Calculated properties

Q: What does harmonic transition-state theory on optB88-vdW//rev-vdW-DF2 give for CH3C(C)CH3(a) → CH3C(C)CH2(a) + H(a) on the Si-terminated (10-12) face of TaSi2 (remark: the same calculation in rev-vdW-DF2 missed its lab check on barriers; the surface itself rearranges)?
A: The log10 kb (s⁻¹ per site, unit coverages) at 300 °C is 5.4.

Q: What does harmonic transition-state theory on rev-vdW-DF2 give for the dissociation of adsorbed Ta(NH2)I2 to adsorbed TaI2 and NH2 on N-terminated ε-TaN(10-11) (remark: this method missed its lab check on barriers)?
A: The log10(kf/s⁻¹) at 200 °C is 6.2, the log10(kf/s⁻¹) at 300 °C is 7.4, the log10(kf/s⁻¹) at 400 °C is 8.2 and the log10 kb (s⁻¹ per site, unit coverages) at 300 °C is 3.7.

Q: What does PBEsol give for ZrCu2Zn in Fm-3m?
A: The a-axis length is 6.123 Å.
In the lab, it shows a = 6.18 Å (diffraction).

Q: What does transition-state theory with Eckart tunneling on PBE0-D3(BJ)//ωB97X-D3(BJ) give for the gas-phase ligand exchange MoO2Br2 + SiH2I2 → MoO2BrI + SiH2BrI (remark: not checked against measurements)?
A: The common logarithm of the high-pressure limiting rate coefficient in cm³ molecule⁻¹ s⁻¹ at 100 °C is -27.7, the common logarithm of the high-pressure limiting rate coefficient in cm³ molecule⁻¹ s⁻¹ at 200 °C is -25.1, the common logarithm of the high-pressure limiting rate coefficient in cm³ molecule⁻¹ s⁻¹ at 300 °C is -23.4 and the common logarithm of the high-pressure limiting rate coefficient in cm³ molecule⁻¹ s⁻¹ at 400 °C is -22.2.

Task: estimate the PBEsol ΔSCF on r²SCAN+rVV10 geometries result for a surface Ti atom (bonded to 3 O, and to 2 F of the adsorbate; 1.0 Å above the adsorbate-free surface's top heavy atom) beside reacted XeF2 (split into Xe (with no bond to the surface) and 2 × F (on Ti)) on TiN(111) covered by 2/3 ML O + 1/3 ML OH, both on the N sites that continue the bulk lattice (adsorption density 1.08 nm⁻²) (remark: its lab check passed, but had no case like this; an idealized termination; its calibration, in a metal, may not carry over; other products may be lower).
Answer: Ti 2p3/2 binding energy (referenced to the Fermi level, calibrated to one measured line) 456.32 eV

Q: What does RPBE//rev-vdW-DF2 give for the reaction BC* → B* + C* on Ni/Si-terminated NiSi(111)?
A: The ETS − EIS, with the adsorbed reactant as initial state is 1.20 eV.

Q: What does transition-state theory on ωB97M(2)//PBE0-D3(BJ) give for the gas-phase reaction SiH2(NEt2)2 → SiH(NEt2) + HNEt2 (remark: not checked against measurements)?
A: The log10 of the high-pressure-limit rate constant in s⁻¹ at 200 °C is -18.5, the log10 of the high-pressure-limit rate constant in s⁻¹ at 300 °C is -13.0 and the log10 of the high-pressure-limit rate constant in s⁻¹ at 400 °C is -9.1.

Task: estimate the r²SCAN+rVV10 result for a C atom (in C3H9Si; bonded to 3 H and Si; one of 3 alike) of the adsorbed product of the step SiMe3Cl → SiMe3* + Cl* on clean (-111) face of HfO2 in the monoclinic phase (adsorption density 0.76 nm⁻²) (remark: the product may have lower forms).
Answer: distance from C to its nearest bonded H neighbour 1.09 Å, distance from C to its farthest bonded H neighbor 1.10 Å, length of the C–Si bond 1.87 Å and height z (z = 0 at the top heavy atom of the adsorbate-free surface) 2.3 Å

Q: What does r²SCAN ΔSCF on r²SCAN+rVV10 geometries give for a C atom (in C4H10AlO4; bonded to 2 H, O and Al) of the adsorbed product of the step O-AlMe(OiPr)* + O3 → O-Al(OiPr)(CH2-OOOH)* (earlier: AlMe2(OiPr) monomer binds at O-H and loses Me as CH4) on (101)-oriented α-cristobalite SiO2 with a single-silanol surface concentration of 4.9 × 10¹⁴ cm⁻² (adsorption density 0.61 nm⁻²) (remark: its lab check passed, but had no case like this; the product may have lower forms)?
A: The C 1s core-level binding energy (CLBE, from the surface's pre-adsorption vacuum level, aligned to one measured peak) is 291.02 eV.

Task: estimate the optB86b-vdW on r²SCAN geometries result for Ni_Si in CoSi2 in Fm-3m (remark: not checked against measurements).
Answer: E_sol(Ni), μ_Ni = E_bulk(Ni), μ_Si = E_bulk(Si) 1.03 eV

Q: What does r²SCAN+rVV10 give for antipolar orthorhombic (Pbca) HfO2 with Zr on 75% of the cation sites, with the dopants filling adjacent cation planes in turn, normal to the polar phase's c axis (relaxed lattice, Zr24Hf8O64 simulation cell)?
A: The average Bader charge of Zr is 2.69 e, the average Bader charge of Hf is 2.73 e and the average Bader charge of O is -1.35 e.

Q: What does DD-r²SCAN give for the N_C-H_i complex in 4H-SiC in P6_3mc (k configuration on the C sublattice, M(q = +2) = 0 μ_B, M(q = +1) = 1 μ_B) (remark: a lower electronic state was found; it has rearranged away from the named sites; one charge is never the lowest (negative U); the pair isn't bound at some charges; one vibration describes it poorly; such barriers missed their lab check, and real ones can be far lower)?
A: The classical hole capture barrier at charge +1 from the configuration coordinate diagram is 0.16 eV.